Computed values

1. ordered Sc<sub>0.5</sub>Al<sub>0.5</sub>N (space group P-3m1, trigonal), (0001) in-plane biaxial strain of +0.75%: DFT-PBEsol a 3.044 angstrom, c lattice constant 14.77 angstrom, mass per unit volume 4.200 g/cm3, average distance from each atom to its closest neighbor 2.135 angstrom, shortest N–X distance (X in the first shell) 2.084 angstrom, maximum first-shell N–neighbour separation r<sub>max</sub> 2.196 angstrom
2. NbO<sub>4</sub>Sc (space group Cmmm, orthorhombic), [100] axis strained by +1.5%, remaining dimensions unchanged: PBE+rVV10L calculated direct band gap 2.096 eV [experimental value: unstrained NbO4Sc (monoclinic wolframite-type, P2/c): band gap 4.8 eV (powder, UV-vis diffuse reflectance)]
3. Al<sub>2</sub>HfO<sub>6</sub>Sr (space group P4/mmm, tetragonal): DFT (r2SCAN) calculated direct band gap 3.149 eV
4. Sn<sub>4</sub>TiW (space group Fdd2, orthorhombic): PET-MAD-S 1.6 (machine-learned potential) VRH shear modulus G 47.96 GPa, E<sub>VRH</sub> 122.2 GPa, ν<sub>H</sub> 0.274, longitudinal sound velocity v<sub>l</sub> (polycrystalline) 4.087 km/s, S-wave velocity of the polycrystalline material 2.281 km/s, elastic-constant Debye temperature T<sub>D</sub> 273.1 K
5. BiLi<sub>2</sub>NbO<sub>6</sub> (space group P4/m, tetragonal): DFT (r2SCAN) average volume per atom 12.0 Å³ per atom
6. wurtzite InSb, (10-10) in-plane biaxial strain of +1%: DFT-PBE calculated energy band gap 0.00 eV [experimental value: unstrained InSb (F-43m): band gap 0.17 eV (298 K, direct)]
7. B<sub>4</sub>Cr (space group Pnnm, orthorhombic): DFT (LDA) E<sub>f</sub> -0.35 eV/atom
8. CsCl-type RuSi (space group Pm-3m), -1% uniaxial strain along [110]: PET-MAD-S 1.6 (machine-learned potential) strain energy 1.225 meV/atom, uniaxial stress (tension positive) -3.190 GPa
9. B<sub>3</sub>InP<sub>2</sub>Sb<sub>2</sub> (space group R3m, rhombohedral): DFT (r2SCAN) E<sub>f</sub> 0.15 eV/atom
10. N<sub>4</sub>Sn<sub>3</sub> (space group P31c, trigonal), [1-100] axis strained uniaxially by +2.4%: DFT-PBEsol strain energy 3.728 meV/atom, uniaxial stress (tension positive) 2.996 GPa
11. SSeW, sheet: DFT-PBE (remark: doubtful) work function Φ 4.32 eV
12. O<sub>8</sub>Si<sub>2</sub>TiZr (space group Pm, monoclinic): SevenNet-l3i5 (machine-learned potential) E<sub>f</sub> -2.92 eV/atom
13. HfTa<sub>3</sub> (space group Cmmm, orthorhombic), [001] axis strained uniaxially by -3%: DFT-PBEsol average volume per atom 18.3 Å³ per atom
14. Mg3S2Se (space group I-4m2): r2SCAN+D3(BJ) calculated direct band gap 3.692 eV
15. AlGaO<sub>3</sub> (space group Cm, monoclinic): HSE06@PBE calculated energy band gap 4.96 eV [experimental value: AlGaO3 (alloy, R-3c): band gap 6.45 eV (film, XPS energy-loss onset)]
16. CoCsF<sub>4</sub>Li (space group P4/mmm, tetragonal), 4.5 GPa: DFT (r2SCAN) relative volume change -8.955 %